Computed values

crystal & symmetry & case & theory & remark & result & measured \\
\hline
ordered WSe$_{0.5}$Te$_{1.5}$ & P3m1 & - & optB88-vdW & doubtful: it includes the strain energy of another functional's geometry & formation energy per atom -0.14 eV atom⁻¹ & - \\
ZnSO4 & F-43m & - & PET-OMat-S (machine-learned potential) & without LO-TO splitting & maximum zone-center phonon frequency (no LO-TO splitting) 1112 cm-1 & - \\
Mg6ZnO7 & R-3m & - & DFT-PBE & - & reciprocal of the direction-averaged inverse hole effective mass 1.591 m_e & - \\
CaMn$_2$Zn$_3$ & P6/mmm & - & DFT-PBE & - & net magnetic moment μ 0.00 μ_B/atom & - \\
Ti$_3$TaSi$_4$ & Pmmm & - & DFT-PBEsol & - & D(E) averaged from about 0.2 eV below to about 0.2 eV above E$_F$ 0.572 states/eV per atom & - \\
ordered Hf$_{0.5}$Zr$_{0.5}$TaSi$_2$ & Pmm2 & +2% isotropic strain within the (001) plane & DFT-r2SCAN & - & D(E) averaged from about 0.2 eV below to about 0.2 eV above E$_F$ 0.385 states/eV per atom; average in-plane stress (tensile positive) 4.358 GPa & - \\
BiSbS$_3$ & - & isolated sheet, +0.75% in-plane uniaxial strain perpendicular to the shortest lattice vector & DFT-PBEsol & doubtful & electron affinity (EA) 5.32 eV & - \\
Co2InSb & P21 & -1.5% uniaxial strain along [001] & DFT-PBEsol & doubtful: the average over energy may be far from the value at the Fermi level itself, and can even change the other way & D(E) averaged from about 0.2 eV below to about 0.2 eV above E$_F$ 0.606 states/eV per atom & - \\
PdAuAl$_4$ & R$\bar{3}$m & at 10 gigapascals & DFT-PBE & - & cell length a 4.126 Å; cell length c 20.36 Å; crystal density 6.826 g/cm³; avg. NN distance r$_{NN}$ 2.503 Å; minimum distance from Al to its nearest neighbors 2.479 Å; longest Al–neighbour distance in the first coordination sphere 2.913 Å & - \\
sodium zinc orthosilicate & C222$_1$ & - & MACE-MPA-0 (machine-learned potential) & - & lowest ω$_{opt}$(Γ) (< 0 if imaginary) 44.48 cm-1 & - \\
CePdBi & F$\bar{4}$3m & - & DFT-PBE & doubtful: the gap is so narrow that the bands may be crossed or inverted & calculated VBM–CBM gap 0.03 eV & - \\
ordered Hf$_{0.25}$Zr$_{0.75}$O$_2$ & Amm2 & -2% isotropic strain within the (001) plane & DFT-PBEsol & - & reciprocal of the direction-averaged inverse hole effective mass 1.144 m_e; E$_{strain}$ 16.67 meV per atom; average in-plane stress (tensile positive) -12.19 GPa & - \\
ordered Si$_{0.5}$Sn$_{0.5}$ & P6$_3$mc & - & DFT-PBE & doubtful: it includes the strain energy of another functional's geometry & formation energy per atom 0.18 eV atom⁻¹ & - \\
ordered In$_{0.375}$Ga$_{0.375}$Al$_{0.25}$As & P3m1 & +2.4% isotropic strain within the (0001) plane & GFN1-xTB (tight binding) & - & atomic volume 24.9 A^3/atom & - \\
CsKAgLaCl6 & F-43m & - & optB88-vdW & doubtful: it includes the strain energy of another functional's geometry & formation energy per atom -2.17 eV atom⁻¹ & - \\
CsCl-type cesium iodide & Pm$\bar{3}$m & - & DFT-PBEsol & - & calculated VBM–CBM gap 3.63 eV & band gap 6.2 eV \\